Computed values

Within HSE06, CuGaSiSe₄ [I4̄] is found to have a mean atomic volume of 23.6 Å³/atom.
Rb₉Ca₅GaBr₁₀F₁₀ [I4] was studied in r2SCAN+rVV10, where its mean atomic volume equals 25.1 Å³/atom.
Bi₂WO₆ (bismuth tungstate) [P2₁2₁2₁] was studied in HSE06, where its mean atomic volume equals 14.6 Å³/atom. Experimentally, Bi2WO6 (Pca21) has a volume of 13.55 Å³/atom (diffraction).
V₁₆Mo₁₆O₈₇Se [Cm] was studied in r2SCAN+rVV10, where its mean atomic volume equals 13.9 Å³/atom.